Computed values

Within DFT (PBEsol), NbRb2Br6 (C2/m, no. 12) is found to have a formation energy from the elements of -1.5 eV/atom. Within SevenNet-0 (machine-learned potential), Al4Cu2Co (R-3m, no. 166) is found to have a formation energy from the elements of -0.2 eV/atom. Sc2BC2 (I4/mmm, no. 139) (+1.5% (001) biaxial strain) was studied in DFT (PBEsol), where its calculated band gap equals 0.0 eV. Ga2AuTa (P4/mmm, no. 123) was studied in DFT (PBEsol), where its mean atomic volume equals 16 Å3/atom. Bi2Au2O2SSe (P4mm, no. 99) was studied in HSE06+D3, where its calculated band gap equals 0.7 eV. Within TASK, SnHgTl2S4 (C2, no. 5) is found to have a harmonic average of the effective mass of holes over crystal directions of 0.673 m_0. Pb3Ir4FeLa2 (P-4m2, no. 115) was studied in HSE06 hybrid DFT, where its mean atomic volume equals 22 Å3/atom. Within AM05, Ag2POF5 (Imm2, no. 44) (at the lattice parameters of Ag2AsOF5) is found to have an electron band mass of 0.58 m_0. AgSb2PSe2 (I-4m2) was studied in DFT (PBEsol) (remark: doubtful: it relaxed to a cell whose proportions differ from the given one's by over 8%), where its mean atomic volume equals 25 Å3/atom. AlIn6P5Sb2 (R3m, no. 160) was studied in r2SCAN meta-GGA, where its cell parameter a equals 4.253 angstrom, its lattice constant c equals 73.60 angstrom, its crystallographic density Dx equals 4.815 g/cm^3 and its mean nearest-neighbour (NN) spacing equals 2.574 angstrom. Al5InP3Sb3 (P3m1, no. 156) (-0.8% (0001) biaxial strain) was studied in r2SCAN meta-GGA, where its lattice strain Δd/d0 of the (0001) planes equals 0.395 %. Cd4PbS5 (R3m) was studied in DFT (PBEsol), where its formation energy from the elements equals -0.5 eV/atom. Within HSE06 hybrid DFT, α-V2Mg2O7 is found to have a frequency of the lowest Γ-point optical mode (negative values denote imaginary frequencies) of 118.7 cm-1. In5N3As2 (C2) was studied in DFT (PBEsol) (remark: without LO-TO splitting), where its highest-frequency Γ mode without LO–TO splitting equals 506 cm-1. Within AM05, RhLiK2F6 (Fm-3m, no. 225) (remark: doubtful: it includes the strain energy of another functional's geometry) is found to have a formation energy from the elements of -2.6 eV/atom. Within PET-OMAD-S+D3(BJ) (machine-learned potential), TiSOCl6 (P-1) (-2% biaxial strain in the (001) plane) is found to have a mean atomic volume of 22 Å3/atom. Within DFT-LDA, SnVS3Se (Pm, no. 6) is found to have a DOS within ~0.2 eV of EF of 0.469 states/eV per atom, a spin polarization ratio near the Fermi energy of 53.39 % and a maximum atom-resolved spin moment of 0.729 μB. Within r2SCAN meta-GGA, Bi4In2Ba3 (C2/m, no. 12) (uniaxially strained by +1.5% along [001], zero transverse strain) is found to have a DOS within ~0.2 eV of EF of 0.145 states/eV per atom, a strain energy per atom of 0.923 meV/atom and a uniaxial stress σ (positive in tension) of 0.648 GPa. MoVS2Se2 (P-6m2) was studied in rVV10, where its formation energy from the elements equals -0.8 eV/atom. A 2D sheet of AgAs2BiSe6 (at the lattice parameters of AgP2BiSe6) was studied in revTPSS, where its harmonic average of the effective mass of holes over crystal directions equals 0.291 m_0. C13H6F3I2N (P212121, no. 19) (at 4 GPa) was studied in PET-OMAD-S+D3(BJ) (machine-learned potential), where its mean atomic volume equals 11 Å3/atom. In experiments on C13H6F3I2N (P212121) at ambient pressure, the volume is 13.91 Å³/atom (120 K, diffraction). Cd2ZnSe2Te (P3m1) was studied in DFT (PBEsol), where its Im(ñ) at 193 nm equals 2.119. Ir5Ti (F-43m, no. 216) (at the lattice parameters of TiCo5) was studied in r2SCAN meta-GGA, where its DOS within ~0.2 eV of EF equals 0.893 states/eV per atom, its G_Hill equals 280.2 GPa, its Hill Young's modulus EH equals 761.1 GPa, its C11 equals 1215 GPa, its C12 equals 734.9 GPa and its C44 equals 310.6 GPa. Within r2SCAN meta-GGA, InGa5Al2As8 (C2) (at 4.5 GPa) is found to have a harmonic average of the effective mass of holes over crystal directions of 0.185 m_0.